DFT results

Li3Se4 in #5 was studied in r²SCAN+rVV10, where its formation energy equals -0.86 eV/atom.
LuOF (lutetium oxide fluoride) in #216 (temperature: 300, grain: 20) was studied in Boltzmann equation in r²SCAN, where its mean lattice thermal conductivity at 300 K by the Boltzmann equation in r2SCAN equals 11.54 W/(m K), its lattice thermal conductivity in its worst direction at 300 K by the Boltzmann equation in r2SCAN equals 11.54 W/(m K), its ratio of the best direction's lattice thermal conductivity to the worst's at 300 K by the Boltzmann equation in r2SCAN equals 1.00, its mean width of the phonons, as a share of their frequency, at 300 K by the Boltzmann equation in r2SCAN equals 2.70 %, its share of the lattice thermal conductivity that is tunnelling between modes at 300 K by the Boltzmann equation in r2SCAN equals 4.00 % and its mean lattice thermal conductivity in r2SCAN at 300 K in grains of 20 nm equals 5.9 W/(m K).
Within r2SCAN, ZnGaGeN3 in C2221 is found to have a density of 6.08 g/cm³, an energy above competing phases of 12 meV/atom and a cohesive energy of 4.16 eV/atom.
CaYIr4 in #216 was studied in a calculation of the electrons' pair interaction (RPA screening on LDA's bands), where its screened Coulomb repulsion μ equals 0.49.
CsIn5(TeO3)4I4Br4 in #1 was studied in r2SCAN, where its density equals 4.83 g/cm³, its energy above competing phases equals 15 meV/atom and its cohesive energy equals 3.46 eV/atom.
In2Al3BiSb4 in #160 was studied in r2SCAN, where its electronic permittivity by r2SCAN equals 12.12.
Within r²SCAN+rVV10, Sn3As4 in #215 is found to have a formation energy of -0.07 eV/atom.
Within Boltzmann equation in r²SCAN+rVV10, Os3Ge4As3 in #229 (temperature: 300) is found to have a mean lattice thermal conductivity in r2SCAN with dispersion forces at 300 K of 13.4 W/(m K), a lattice thermal conductivity in its worst direction at 300 K by the Boltzmann equation in r2SCAN of 13.43 W/(m K), a ratio of the best direction's lattice thermal conductivity to the worst's at 300 K by the Boltzmann equation in r2SCAN of 1.00, a mean width of the phonons, as a share of their frequency, at 300 K by the Boltzmann equation in r2SCAN of 0.32 % and a share of the lattice thermal conductivity that is tunnelling between modes at 300 K by the Boltzmann equation in r2SCAN of 2.46 %.
Mg3VO4 in R-3m (temperature: 300) was studied in r²SCAN+U, where its share of the heat-carrying phonons' scattering that is by four-phonon collisions at 300 K by the Boltzmann equation in r2SCAN+U equals 9.2 %, its free path beyond which half of the heat is carried at 300 K by the Boltzmann equation in r2SCAN+U equals 24.7 nm and its rise in the lattice thermal conductivity in r2SCAN+U at 300 K with one isotope of each element equals 8.4 %.
Within r²SCAN with independent particles and HSE06's gap, LiZnGeTaN4 in I-4 (gap: HSE06, wavelength: 589, thickness: 500) is found to have a spread of the onset of absorption between polarisations of 0.26 eV, an absorption coefficient at 589 nm of 0.00 per μm, a limiting solar efficiency of a film 500 nm thick of 0.1 %, an electronic permittivity by independent particles of 5.45 and a Abbe number of 23.4.
Ba16InGa7Nb8O48 in #225 was studied in r2SCAN, where its volume equals 13.3 Å³/atom.
Within Boltzmann equation in PET-MAD, on a structure that the potential relaxed and DFT didn't, CaFe3PtSb12 in #148 (temperature: 300) is found to have a mean lattice thermal conductivity at 300 K by the Boltzmann equation in a learned potential of 4.17 W/(m K), a lattice thermal conductivity in its best direction at 300 K by the Boltzmann equation in a learned potential of 4.51 W/(m K), a lattice thermal conductivity in its worst direction at 300 K by the Boltzmann equation in a learned potential of 4.00 W/(m K), a ratio of the best direction's lattice thermal conductivity to the worst's at 300 K by the Boltzmann equation in a learned potential of 1.13, a mean lattice thermal conductivity with one isotope of each element at 300 K by the Boltzmann equation in a learned potential of 4.19 W/(m K) and a mean width of the phonons, as a share of their frequency, at 300 K by the Boltzmann equation in a learned potential of 0.96 %.
Within r2SCAN, Cu2In2Se3S in C2 is found to have a density of 5.49 g/cm³, an energy above competing phases of 2 meV/atom and a cohesive energy of 3.47 eV/atom.
chalcopyrite CuBS2 was studied in r2SCAN, where its formation energy equals -0.45 eV/atom.
Within r²SCANh, LiSr2Al(CN2)4 in #60 is found to have a calculated band gap of 4.61 eV.
Fe2CoNi in #47 was studied in r2SCAN, where its volume equals 11.4 Å³/atom.
Within r2SCAN, Sc3Se3S in #214 is found to have a magnetic moment of 0.00 μB/atom.
ZnWO4 (zinc tungsten oxide) in #12 was studied in r²SCANh, of the electrons alone, at long wavelengths, where its birefringence equals 0.263 and its refractive index equals 2.063. As measured, ZnWO4 (P2/c) has a refractive index of 2.19 (single crystal, at 633 nm).
Within r²SCAN+rVV10, the (131) surface of Cs2TeSe2 in Cmc21 is found to have a surface energy of 0.33 J/m2.
Within r²SCAN+U, CaThV2O8 in #82 is found to have a formation energy of -3.14 eV/atom.
Within r²SCAN+rVV10, MgIn2S4 (magnesium thioindate) in #12 is found to have a volume of 21.6 Å³/atom. Experimentally, MgIn2S4 (Fd-3m) has a volume of 21.80 Å³/atom (diffraction).
Within r²SCAN+rVV10, the (001) surface of Cs2TlAs7 in P212121 (remark: perhaps lowered by a distortion) is found to have a surface energy of 0.27 J/m2.
Within r²SCAN+rVV10, KAu11Ga20 in #164 is found to have a magnetic moment of 0.00 μB/atom.
Ba3ThTl2Pb6 in #164 was studied in r²SCAN+rVV10, where its density equals 9.09 g/cm³, its cohesive energy equals 3.53 eV/atom and its states at Fermi level equals 0.112 per eV per atom.